First-principles data

According to DFT (r2SCAN), ordered SrPd2Sn0.5Ge1.5 (space group P-4m2) has a cell volume per atom of 20.6 Å3/atom.
According to DFT (r2SCAN), Zn2Sc2O5 (space group R3m) has an elastic constant C11 of 259 GPa, an elastic constant C12 of 159 GPa, an elastic constant C13 of 92.4 GPa, an elastic constant C33 of 255 GPa, an elastic constant C44 of 47.6 GPa and an elastic constant C14 of -2.2 GPa.
At the DFT (r2SCAN) level, Nb8Ir (space group Fmmm) shows an intraband plasma frequency of 5.53 eV, a Fermi-surface rms average of vF of 4.94 ×10⁵ m/s, a product of electrical resistivity ρ and carrier mean free path λ of 9.00 ×10⁻¹⁶ Ω m², a min. plasma freq. of 5.51 eV, an ωp,max of 5.54 eV and a resistivity–mean free path product along the best axis of 8.77 ×10⁻¹⁶ Ω m².
At the r²SCAN+rVV10 level, Fr2KAmCl6 (space group Fm-3m) shows a NN Am–Cl separation of 2.69 Å, a NN K–Cl separation of 2.93 Å and a NN Fr–Cl separation of 3.98 Å.
According to DFT (r2SCAN), B2FeMo2 (space group Immm) has a cell volume per atom of 10.4 Å3/atom. When B2FeMo2 (P4/mbm) is measured, the volume is 10.60 Å³/atom (diffraction).
According to r²SCAN+rVV10, OPb (space group Cmce) has a crystallographic density Dx of 9.91 g/cc. As measured, OPb (phase not stated) has a density of 9.53 g/cm³.
At the DFT (r2SCAN) level, Ag5Ca6In (space group Cmmm) shows a cell volume per atom of 25.6 Å3/atom.
At the r²SCAN+U level, CoLa3O6 (space group Cmc21) shows an elastic constant C44 of 41.3 GPa, an elastic constant C55 of 38.0 GPa and an elastic constant C66 of 33.6 GPa.
According to r²SCAN+rVV10 shifted to the HSE06 gap, Ca6SeTe5 (space group C2/m) has a calculated energy difference ΔE (absorption onset minus band gap) of 1.00 eV, a photon energy hν at the 10 per micron onset of direct absorption of 3.51 eV, a direct contribution to the absorption coefficient at 589 nm of 0.00 per μm and a η_max of an ideal 0.5 μm thick solar cell (direct transitions only) of 1.7 %.
According to DFT (r2SCAN), Zn3Ga2Al (space group P63/mmc) has an Im ε_inter at ħω = 3 eV of 5.2 and an Im ε_inter at ħω = 5 eV of 1.2.
At the DFT (r2SCAN) level, AgF8HgNa2 (space group P-1) shows a valence band edge splitting ΔEv between spin channels of 0.62 eV and an absolute difference between majority- and minority-spin CBM energies of 0.49 eV.
According to DFT (r2SCAN), ScCoAl4 (space group Pmma) has a B0 of 110 GPa.
At the DFT (r2SCAN) level, La4N2S3 (space group Pnnm) shows an elastic shear modulus of 30.6 GPa, a Young modulus of 78.0 GPa, a Poisson coefficient of 0.28, a crystallographic density Dx of 5.25 g/cc, a bulk modulus under hydrostatic loading of 42.8 GPa and a universal elastic anisotropy index of 3.0.
According to DFT (r2SCAN), La2Rh2Sn (space group P4/mbm) has an intraband plasma frequency of 3.46 eV, a Fermi-surface rms average of vF of 4.35 ×10⁵ m/s, a product of electrical resistivity ρ and carrier mean free path λ of 18.7 ×10⁻¹⁶ Ω m², a min. plasma freq. of 3.31 eV, an ωp,max of 3.75 eV and a resistivity–mean free path product along the best axis of 15.7 ×10⁻¹⁶ Ω m².
At the DFT (r2SCAN) level, Al3Ca3Ga (space group C2/m) shows an E_f of -0.34 eV atom⁻¹.
At the DFT (r2SCAN) level, BaSi6 (space group Cmcm) shows a CIELAB lightness L* of 72, a CIE 1976 a* coordinate of -1, a b* value of -9 and a CIELAB chroma C* of 9.
According to DFT (r2SCAN), O13Pb4Sb2Sn2 (space group Imm2) has an energy above the convex hull of 0.0 meV atom⁻¹, a cohesive energy Ec of 4.46 eV atom⁻¹, a crystallographic density Dx of 8.46 g/cc and a heat of formation with spin-orbit effects included of -1.547 eV atom⁻¹.
At the DFT (r2SCAN) level, CaNi2GeN (space group Cmcm) shows a cell volume per atom of 13.6 Å3/atom.
At the r²SCAN+U shifted to the HSE06 gap level, CuFeAlO4 (space group P21) shows a refractive index in the long-wavelength limit of 2.07, a high-frequency dielectric constant of 4.28, an index of refraction at 589 nm of 2.15, an optical anisotropy Δn in the long-wavelength limit of 0.099, a birefringence at 589 nm of 0.114 and an Abbe no. of 15.
At the r²SCAN+rVV10 level, CuSe4S2Br2 (space group P-1) shows a ⟨q_Bader⟩(Cu) of 0.71 e, a ⟨q_Bader⟩(Se) of 0.17 e, a ⟨q_Bader⟩(S) of -0.20 e and a ⟨q_Bader⟩(Br) of -0.50 e.
At the DFT (r2SCAN) level, GaNbO4 (space group P2/c) shows an elastic shear modulus of 82.2 GPa, a Young modulus of 219 GPa, a Poisson coefficient of 0.33, a crystallographic density Dx of 5.91 g/cc, a bulk modulus under hydrostatic loading of 211 GPa and a universal elastic anisotropy index of 0.38.
According to DFT (r2SCAN), Ca2F7Rb3 (space group I4/mmm) has a cell volume per atom of 18.8 Å3/atom.
At the DFT (r2SCAN) level, Sr12Zn6Al (space group Im-3) shows an elastic shear modulus of 9.6 GPa, a Young modulus of 24.7 GPa, a Poisson coefficient of 0.28, a crystallographic density Dx of 3.48 g/cc, a bulk modulus under hydrostatic loading of 18.9 GPa and a universal elastic anisotropy index of 0.11.
At the r²SCAN shifted to the HSE06 gap level, Ag2GeO6Te (space group R3) shows a refractive index in the long-wavelength limit of 2.01, a high-frequency dielectric constant of 4.04, an index of refraction at 589 nm of 2.09, an optical anisotropy Δn in the long-wavelength limit of 0.016, a birefringence at 589 nm of 0.009 and a photon energy hν at the 1 per micron onset of direct absorption of 2.75 eV.